DFT results

1. ZrZn3 (space group Pm-3m): r²SCAN density of states within about 0.2 eV of the Fermi level 0.615 states/eV per atom, mean Fermi velocity 4.635 10⁵ m/s, shear modulus (Hill average) 49.05 GPa, Young's modulus (Hill average) 127.5 GPa, elastic constant C11 138.5 GPa, elastic constant C12 89.99 GPa
2. face-centered cubic elemental silver, under 6 GPa: LDA density of states within about 0.2 eV of the Fermi level 0.255 states/eV per atom, mean Fermi velocity 14.39 10⁵ m/s, Drude plasma energy (mean over directions) 9.396 eV, resistivity times mean free path, ρλ (mean over directions) 8.114 10⁻¹⁶ Ω m² [measured: Ag (Fm-3m) at ambient pressure: plasma energy = 9 eV (approximate, Drude plasma energy)]
3. IrCoSi4 (space group R-3m, #166): LAK density of states within about 0.2 eV of the Fermi level 0.290 states/eV per atom
4. NbSTe, sheet: r²SCAN density of states within about 0.2 eV of the Fermi level 1.107 states/eV per atom
5. FeCoPt (space group P3m1, #156), constrained to the FeCoNi lattice: LDA density of states within about 0.2 eV of the Fermi level 1.347 states/eV per atom, mean Fermi velocity 3.193 10⁵ m/s, spin polarisation near the Fermi level 30.04 %, largest spin moment on one atom 1.345 μB
6. Ta3As5 (space group Pmmm, #47): PBEsol+SOC density of states within about 0.2 eV of the Fermi level 0.584 states/eV per atom
7. B2 TiRu (space group Pm-3m, #221), uniaxial [110] strain of +2.4%: PBE density of states within about 0.2 eV of the Fermi level 0.258 states/eV per atom, mean Fermi velocity 6.944 10⁵ m/s, energy relative to the unstrained cell 6.012 meV/atom, uniaxial stress, positive in tension 5.823 GPa
8. Na6ZnSb2 (space group C2/m, #12): RPBE density of states within about 0.2 eV of the Fermi level 0.241 states/eV per atom
9. Al2Cu (space group P4/mmm, #123): r²SCAN density of states within about 0.2 eV of the Fermi level 0.264 states/eV per atom, mean Fermi velocity 10.88 10⁵ m/s
10. CeAg2Ga2 (space group I4/mmm, #139): PBE (remark: doubtful) density of states within about 0.2 eV of the Fermi level 0.563 states/eV per atom, spin polarisation near the Fermi level -3.68 %
11. TiMoH (space group Cm, #8), uniaxial [001] strain of -3%: PBEsol density of states within about 0.2 eV of the Fermi level 0.713 states/eV per atom, mean Fermi velocity 3.580 10⁵ m/s, energy relative to the unstrained cell 5.265 meV/atom, uniaxial stress, positive in tension -4.734 GPa
12. WMoGeSi3 (space group Cm), +3% biaxial strain in the (001) plane: PBEsol density of states within about 0.2 eV of the Fermi level 0.169 states/eV per atom, energy relative to the unstrained cell 35.38 meV/atom, mean in-plane stress, positive in tension 12.93 GPa
13. IrMoO5 (space group Amm2, #38): PBE+U density of states within about 0.2 eV of the Fermi level 0.254 states/eV per atom
14. HfMo3N4 (space group P-3m1): PW91 density of states within about 0.2 eV of the Fermi level 0.366 states/eV per atom
15. Ge3C (space group Pmn21): GFN1-xTB (tight binding) density of states within about 0.2 eV of the Fermi level 0.034 states/eV per atom, shear modulus (Hill average) 50.49 GPa, Young's modulus (Hill average) 129.1 GPa, Poisson's ratio (Hill average) 0.278, Vickers hardness (empirical estimate) 7.624 GPa, longitudinal speed of sound in a polycrystal 5.586 km/s
16. CaAu2Si2 (space group I4/mmm): PBE density of states within about 0.2 eV of the Fermi level 0.289 states/eV per atom, Drude plasma energy (mean over directions) 5.545 eV, Drude plasma energy (in the basal plane) 5.272 eV, Drude plasma energy (along c) 6.055 eV, resistivity times mean free path, ρλ (mean over directions) 14.73 10⁻¹⁶ Ω m², resistivity times mean free path, ρλ (in the basal plane) 16.14 10⁻¹⁶ Ω m²
17. fct CoPt: PBEsol density of states within about 0.2 eV of the Fermi level 1.166 states/eV per atom, mean Fermi velocity 3.718 10⁵ m/s, spin polarisation near the Fermi level -64.92 %, largest spin moment on one atom 1.913 μB [measured: ordered moment = 1.7 μB (for Co, on a powder)]
18. Ru4Co3Ni (space group P4/mmm): LAK density of states within about 0.2 eV of the Fermi level 0.764 states/eV per atom, spin polarisation near the Fermi level -41.66 %, largest spin moment on one atom 2.238 μB
19. PtNiSi2 (space group Pmn21), +1.5% uniaxial strain along [010]: PBE density of states within about 0.2 eV of the Fermi level 0.275 states/eV per atom, energy relative to the unstrained cell 1.580 meV/atom, uniaxial stress, positive in tension 2.607 GPa
20. Bi2Pd (space group I4/mmm, #139): LDA density of states within about 0.2 eV of the Fermi level 0.398 states/eV per atom, mean Fermi velocity 8.920 10⁵ m/s
21. NbMo (space group Cmmm): LDA density of states within about 0.2 eV of the Fermi level 0.587 states/eV per atom, mean Fermi velocity 8.175 10⁵ m/s
22. Ti3Nb2N5 (space group R-3m, #166): r²SCAN density of states within about 0.2 eV of the Fermi level 0.394 states/eV per atom
23. Ba2BiTaO6 (space group P4/mmm, #123), under 8 GPa: LDA density of states within about 0.2 eV of the Fermi level 0.115 states/eV per atom
24. VMoS2 (space group P-3m1): PBE density of states within about 0.2 eV of the Fermi level 0.748 states/eV per atom, mean Fermi velocity 4.370 10⁵ m/s